Within DFT-PBEsol, tetragonal HfTaC2 in P4/mmm, tetragonal is found to have a stiffness matrix element C33 of 657.2 GPa, a stiffness matrix element C44 of 189.4 GPa and a Poisson's ratio from the Hill-averaged bulk and shear moduli of 0.210.
orthorhombic Ag2CuSb in Pmn21, orthorhombic was studied in DFT-PBEsol, where its DOS near EF (about ±0.2 eV) equals 0.240 states/eV per atom.
PdNiSi2 in P21/m was studied in MACE-MPA-0 (machine-learned potential), where its lowest Γ-point phonon frequency excluding acoustic modes (imaginary reported as negative) equals 105.9 cm^-1.
A neutral Zr-site vacancy (V(Zr)) (next to 2 S and 4 Se) in monoclinic ordered ZrS0.5Se1.5 in Cm, monoclinic (36-atom simulation cell) was studied in r2SCAN+D3(BJ) (remark: doubtful: the cell, or its vacuum, may be too small for this result), where its average outward breathing displacement of the defect's nearest neighbours equals 0.213 Å and its maximum host-atom displacement equals 0.974 Å.
Within DFT (r2SCAN), Bi substituting for Ge in Ta2W3Ge2Si8 in Fmm2 (16.7% Bi) is found to have a DOS near EF (about ±0.4 eV) of 0.239 states/eV per atom.
Within PET-OMat-S (machine-learned potential), Si is found to have an atomic volume of 20.4 A^3/atom. In the lab, it shows a volume of 20.02 Å³/atom (298 K, diffraction).
A substitutional Sr impurity at the Rb site (Sr(Rb)) in rhombohedral RbO3Cl in R3m, rhombohedral (with 14.3% strontium) was studied in DFT-PBE, where its theoretical largest eigenvalue gap in the neighborhood of the Fermi level equals 4.572 eV and its theoretical energy gap between occupied and unoccupied states equals 0.000 eV.
Within DFT-PBE, the (1 1 0) surface plane of InP (slab thickness = 6.3 Å) is found to have a theoretical direct band gap of 1.139 eV. When bulk InP (sphalerite, F-43m) is measured, the band gap is 1.35 eV (at Γ).